Simulation summary

r²SCAN+rVV10 run on RaPtI6 (R-3) finished: mass per unit volume = 5.97 g/cm3, ΔE vs. competing phases = 100 meV per atom, crystal binding energy relative to isolated atoms = 2.84 eV/atom
r²SCAN+DMFT on the frontier bands at 600 K, paramagnetic run on delafossite AgNiO2 (R-3m), bands: r2scan, kelvin: 600 finished: E_g from paramagnetic frontier-band DMFT = 0.0 eV, single-axis long-lived local moment of the paramagnetic phase with the frontier bands treated in DMFT = 0.7 Bohr magnetons
HSEsol run on Sc4OsBrCl3 (P-1) finished: net spin moment = 0.00 μB/atom
r2SCAN run on AgInTe2 (I-42d) finished: net spin moment = 0.00 μB/atom
r2SCAN run on BaNi3V2O8(OH)2 (R-3m) finished: G-modulus = 41 GPa, tensile modulus = 110 GPa
r2SCAN run on Lu3PdAg2Al3 (P-62m) finished: formation energy from the elements = -0.58 eV/atom
r2SCAN run on AcMnGe (I41md) finished: mass per unit volume = 7.55 g/cm3, ΔE vs. competing phases = 8 meV per atom, crystal binding energy relative to isolated atoms = 4.15 eV/atom
r²SCAN+U run on La2MnTcO6 (R-3) finished: site magnetic moment (max.) = 4.13 Bohr magnetons, μ_0M = 0.18 T, min(E_non-FM) − E_FM = -76 meV per magnetic atom
r²SCAN+rVV10 run on Sr3P4 (Fdd2) finished: mean atomic volume = 25.7 Å^3/atom; vs measured: volume = 25.90 Å³/atom (diffraction)
r2SCAN run on Mg2PN3 (Cmc21) finished: mean atomic volume = 10.8 Å^3/atom; vs measured: volume = 10.87 Å³/atom (diffraction)
r2SCAN run on WCrB2 (Amm2) finished: formation energy from the elements = -0.40 eV/atom
r²SCAN+U run on Li2NiFe3F12 (P2) finished: formation energy from the elements = -2.67 eV/atom
HSE06 run on RbCu4Cl5 (I-4) finished: formation energy from the elements = -0.91 eV/atom
r²SCAN+rVV10 run on LuCuS2 (Pnma) finished: formation energy from the elements = -1.56 eV/atom
r²SCAN+rVV10 run on HgMoTe (P63/mmc), without spin polarization finished: mass per unit volume = 8.82 g/cm3, crystal binding energy relative to isolated atoms = 3.20 eV/atom, D(E_F) = 0.43 per eV per atom
the RPA on formation and cohesion (on PBEsol's orbitals) run on YNi2Ge2 (I4/mmm) finished: energy of formation from the elements within the RPA = -0.71 eV/atom